DFT results

compound & symmetry & case & theory & remark & ω$_{max}$(Γ) [cm^-1] & experimental value \\
\hline
CdI2-type SiS$_2$ & P-3m1 & under uniaxial strain of +2.25% in the [11-20] direction & PBEsol+D3 & without LO-TO splitting & 565 & unstrained SiS2 (bulk chain structure of edge-sharing tetrahedra, Ibam): highest zone-centre phonon 630 cm⁻¹ (Raman) \\
MgSnO3 & P21/m & -1.6% uniaxial strain along [010] & rigid-ion Morse (force field) & without LO-TO splitting & 784 & - \\
Ga$_7$As$_4$Sb$_3$ & R3m & under 2 GPa & MACE-MPA-0 (machine-learned potential) & without LO-TO splitting & 248 & - \\
InB4N5 & Imm2 & - & PET-OMat-S (machine-learned potential) & without LO-TO splitting & 1099 & - \\
BiInY$_6$O$_2$ & Fm-3m & under uniaxial strain of +1% in the [110] direction, other dimensions fixed & HSE06 hybrid DFT & without LO-TO splitting & 353 & - \\
W$_2$ZrTa$_3$ & P4/mmm & under uniaxial strain of +1% in the [001] direction & PET-OMAD-S (machine-learned potential) & without LO-TO splitting & 180 & - \\
Be$_2$CdS$_2$Se & Imm2 & under uniaxial strain of +1.6% in the [100] direction & DFT (PBEsol) & without LO-TO splitting & 559 & - \\
SrLa2SnO6 & R-3 & - & SevenNet-l3i5 (machine-learned potential) & without LO-TO splitting & 578 & - \\
PbYAgS2Se & Cmcm & on the lattice of BaYAgS2Se & DFT (PBEsol) & without LO-TO splitting & 259 & - \\
Zr3SeTe5 & P3m1 & +1.6% biaxial strain in the (0001) plane, other dimensions held & r2SCAN+D3(BJ) & without LO-TO splitting & 225 & - \\
BiSBr & P2$_1$/m & +1.6% (100) biaxial strain & r2SCAN+D3(BJ) & without LO-TO splitting & 275 & BiSBr (Pnma): highest zone-centre phonon 287 cm⁻¹ (at room temperature, by Raman spectroscopy, on crystals) \\
NaNCO & R3m & under 2.5 GPa & DFT (PBEsol) & without LO-TO splitting & 2298 & - \\
Ta5W & P-3m1 & - & EAM (force field) & without LO-TO splitting & 164 & - \\
ordered HgS$_{0.4}$Te$_{0.6}$ & I-4m2 & - & r2SCAN meta-GGA & without LO-TO splitting & 230 & - \\
ordered Ga$_{0.25}$Al$_{0.75}$Sb & I-42m & - & PET-OMAD-S (machine-learned potential) & without LO-TO splitting & 328 & - \\
CaO & P6$_3$/mmc & - & optB88-vdW & doubtful: the result may have an error that comes from the set-up or the analysis; without LO-TO splitting & 454 & CaO (Fm-3m): highest zone-centre phonon 295 cm⁻¹ (infrared dielectric response) \\